PbZn [P-6m2, hexagonal]
functional: PBEsol
cell volume per atom: 24 Å3/atom

glaserite NaK₃S₂O₈, +2.4% biaxial strain in the (10-10) plane
functional: PBEsol
remark: doubtful
harmonic mean of the directional hole effective masses: 4.439 m_0

W2STe3 [P-3m1]
functional: PET-OMAD-S (machine-learned potential)
remark: doubtful: it includes the strain energy of another functional's geometry
formation energy per atom: -0.2 eV per atom

Ga₂Ni₂Bi₂O₉ [Pbam, orthorhombic]
functional: PBE+U
formation energy per atom: -1.6 eV per atom

FeCo2Ni [P-6m2]
functional: EAM (force field)
remark: without LO-TO splitting
ω_max(Γ): 308 cm⁻¹

Ca₆N₂PSb [P4/mmm, tetragonal]
functional: PBE0@PBE
calculated minimum direct energy gap: 2.195 eV

ordered In₀.₇₅Al₀.₂₅As [Cm, monoclinic], Cm order with 46% unlike pairs
functional: PBE
crystal density: 4.986 g/cm^3
average nearest-neighbor distance: 2.571 Å
unit-cell edge length a: 14.87 Å
unit-cell edge length b: 8.581 Å
unit-cell parameter c: 7.434 Å
interaxial angle β in the conventional cell: 109.5 degrees

spinel iron(II) orthogermanate
functional: LAK
density of states within about 0.4 eV of the Fermi energy: 0.364 states/eV per atom
spin polarisation in the vicinity of the Fermi level: -98.27 %
maximum local spin moment: 3.652 μB
experiment: ordered moment 3 μB (for Fe, give or take 0.1, in a non-coplanar order with six propagation vectors, by neutron diffraction, on a single crystal)

MoW₃TeSe₇ [Pm, monoclinic], +3% biaxial strain in the (001) plane, other dimensions held
functional: PBE+D3(BJ)
total energy per atom referenced to zero strain: 25.26 meV atom⁻¹
mean biaxial stress (tension positive): 5.808 GPa

orthorhombic TiLa₂O₅, +2.4% uniaxial strain along [100]
functional: LDA
calculated band-gap energy: 3.3 eV

LuZnSn [Ima2]
functional: PBEsol
cell volume per atom: 21 Å3/atom

cristobalite-type germanium(IV) oxide [P4₁2₁2, tetragonal]
functional: PBEsol
unit-cell edge length a: 4.980 Å
unit-cell parameter c: 7.185 Å
crystal density: 3.900 g/cm^3
average nearest-neighbor distance: 1.753 Å
minimum first-shell distance around O: 1.753 Å
maximum first-shell bond length around oxygen: 1.756 Å
experiment: a = 4.99, c = 7.06 Å (α-cristobalite type); GeO2 (phase not stated): density 4.228 g/cm³ (298 K)

Ge5Si [Imm2], -0.5% biaxial strain in the (001) plane
functional: optB88-vdW
cell volume per atom: 23 Å3/atom

rutile titanium(IV) oxide [P4₂/mnm, tetragonal]
functional: PBEsol
C33: 497.3 GPa
C44: 119.1 GPa
Poisson's ratio from the Hill-averaged bulk and shear moduli: 0.291
experiment: C33 480 GPa (rutile, 298 K), C44 124.4 GPa (rutile, single crystal, 298 K, adiabatic), Poisson's ratio 0.28 (296 K, purity 99.6%, sample density 4.01 g/cm3)

tetragonal yttrium oxide chloride [P4/nmm, tetragonal], +3.38% shear strain between [001] and [100]
functional: PBE
frequency of the lowest Γ-point optical mode (negative values denote imaginary frequencies): 82.01 cm⁻¹
average electronic part of the relative permittivity: 4.255
mean long-wavelength refractive index: 2.063

WC-type VN [P-6m2]
functional: PBEsol
average Fermi velocity: 2.502 10⁵ m/s

Zn₂Cd₄S₃Se₃ [P3m1, trigonal], +1.5% biaxial strain in the (0001) plane
functional: Stillinger-Weber (force field)
total energy per atom referenced to zero strain: 4.609 meV atom⁻¹
mean biaxial stress (tension positive): 1.986 GPa

cubic perovskite KBiO3 [Pm-3m]
functional: PET-OMAD-S (machine-learned potential)
remark: without LO-TO splitting
ω_max(Γ): 542 cm⁻¹

Al₂InNSb₂ [I-4m2, tetragonal]
functional: LDA
remark: without LO-TO splitting
ω_max(Γ): 366 cm⁻¹

Zn₃HgS₂Se₂ [P3m1, trigonal]
functional: PBE+D4
incompressibility: 63 GPa

InBAs₂ [R3, rhombohedral]
functional: r²SCAN+D3(BJ)
remark: doubtful: it includes the strain energy of another functional's geometry
formation energy per atom: 0.3 eV per atom

WFe₂ [P6₃/mmc, hexagonal], +2.4% shear strain between [0001] and [1-100]
functional: MACE-MPA-0 (machine-learned potential)
total energy per atom referenced to zero strain: 2.136 meV atom⁻¹
shear stress component: 2.335 GPa

SnGeSeTe [P4mm, tetragonal]
functional: SevenNet-l3i5 (machine-learned potential)
remark: without LO-TO splitting
ω_max(Γ): 142 cm⁻¹

In2Ga2As3Sb [R3m], +1.5% uniaxial strain along [0001]
functional: r2SCAN
cell volume per atom: 27 Å3/atom

NbTiMo₂N₄ [Pmmm, orthorhombic]
functional: PBEsol
formation energy per atom: -0.9 eV per atom

thallium bismuth disulfide [R-3m, rhombohedral], -0.75% biaxial strain in the (0001) plane
functional: PBE
unit-cell edge length a: 4.125 Å
unit-cell parameter c: 22.49 Å
crystal density: 7.177 g/cm^3
average nearest-neighbor distance: 2.949 Å
minimum first-shell distance around Tl: 3.220 Å
maximum first-shell bond length around thallium: 3.220 Å
experiment: unstrained TlBiS2 (R-3m): a = 4.104, c = 21.872 Å (295 K, diffraction)

calcium hydride bromide [P4/nmm, tetragonal], +2% biaxial strain in the (001) plane, other dimensions held
functional: SevenNet-l3i5+D3(BJ) (machine-learned potential)
total energy per atom referenced to zero strain: 4.721 meV atom⁻¹
mean biaxial stress (tension positive): 1.887 GPa

W₄Ta₃ [R3, rhombohedral], +1.5% shear strain between [1-100] and [11-20]
functional: PBE
density of states within about 0.2 eV of the Fermi energy: 0.643 states/eV per atom
total energy per atom referenced to zero strain: 1.118 meV atom⁻¹
shear stress component: 1.417 GPa

VSeTe, isolated sheet
functional: PBEsol
remark: doubtful
work function Φ: 5.3 eV

CdZnSeTe [P3m1], -0.8% uniaxial strain along [11-20]
functional: r²SCAN+D3(BJ)
calculated band-gap energy: 1.2 eV

TaNb6N7 [R-3]
functional: r2SCAN
density of states within about 0.4 eV of the Fermi energy: 0.399 states/eV per atom

SnPbCu₂S₅ [P3m1, trigonal]
functional: vdW-DF-cx
cell volume per atom: 19 Å3/atom